{"formula": "ordered BeS0.5Se0.5", "sg": "#115", "xc": "LDA", "V/N [Å3/atom]": 15.0}
{"formula": "MgPt6Ga", "sg": "#123", "xc": "HSE03+SOC", "V/N [Å3/atom]": 14.9}
{"formula": "r-BN", "sg": "R3m", "case": "+1% biaxial strain in the (0001) plane", "xc": "LDA", "V/N [Å3/atom]": 8.7, "experimental value": "unstrained BN (F-43m): volume = 5.91 Å³/atom (diffraction)"}
{"formula": "Ga2TeS4", "sg": "#12", "xc": "HSE06+D3", "V/N [Å3/atom]": 24.5}
{"formula": "NbS2", "sg": "R-3m", "xc": "r²SCAN+D3(BJ)", "V/N [Å3/atom]": 19.8}
{"formula": "NbRhCo2Ni2", "sg": "#44", "xc": "r2SCAN", "V/N [Å3/atom]": 12.2}
{"formula": "RbKAu4P2", "sg": "#82", "xc": "rMS-RPBEl", "remark": "doubtful: it relaxed to a cell whose proportions differ from the given one's by over 8%", "V/N [Å3/atom]": 33.1}
{"formula": "SrMgZnAl2", "sg": "Imm2", "xc": "LDA", "V/N [Å3/atom]": 21.5}
{"formula": "Cu4SnSiS6", "sg": "#8", "case": "biaxial ε∥ = -1.2%, (001) plane", "xc": "r²SCAN+D3(BJ)", "V/N [Å3/atom]": 18.1}
{"formula": "Ga4SnSb2Te", "sg": "#121", "case": "at 2 GPa", "xc": "HSE06", "V/N [Å3/atom]": 28.4}
{"formula": "Zn2Si", "sg": "#225", "xc": "AM05", "V/N [Å3/atom]": 16.4}
{"formula": "NaEuS2", "sg": "R-3m", "xc": "PET-OMat-S (machine-learned potential)", "V/N [Å3/atom]": 24.2}
{"formula": "paramontroseite VO2", "sg": "Pnma", "case": "+2.4% biaxial strain in the (010) plane", "xc": "HSE06", "V/N [Å3/atom]": 11.2, "experimental value": "unstrained VO2 (Pnma): volume = 11.21 Å³/atom (diffraction)"}
{"formula": "CuAlF5", "sg": "#71", "xc": "PBEsol", "V/N [Å3/atom]": 11.4}
{"formula": "NaLiCoSnO4", "sg": "#10", "xc": "HSE06", "V/N [Å3/atom]": 10.9}
{"formula": "TlCl2Br", "sg": "#8", "case": "at 3 GPa", "xc": "r²SCAN+rVV10", "V/N [Å3/atom]": 25.7}
{"formula": "GaB3N4", "sg": "#215", "xc": "r²SCAN+D3(BJ)", "V/N [Å3/atom]": 7.2}
{"formula": "ZrMoS4", "sg": "#59", "xc": "BEEF-vdW", "V/N [Å3/atom]": 21.7}
{"formula": "LaPtSi2", "sg": "#166", "xc": "AM05", "V/N [Å3/atom]": 19.3}
{"formula": "ordered Sc0.6Al0.4N", "sg": "#71", "xc": "PBEsol", "V/N [Å3/atom]": 10.1}
{"formula": "PtNi2", "sg": "#63", "xc": "r2SCAN", "V/N [Å3/atom]": 12.3}
{"formula": "RhPt2Mg3", "sg": "#123", "xc": "PBEsol", "V/N [Å3/atom]": 15.0}
{"formula": "SnSi2", "sg": "#74", "xc": "MACE-MPA-0 (machine-learned potential)", "V/N [Å3/atom]": 24.7}
{"formula": "ordered Sc0.75In0.25N", "sg": "#139", "case": "at 4.5 GPa", "xc": "PET-OMat-S (machine-learned potential)", "V/N [Å3/atom]": 11.6}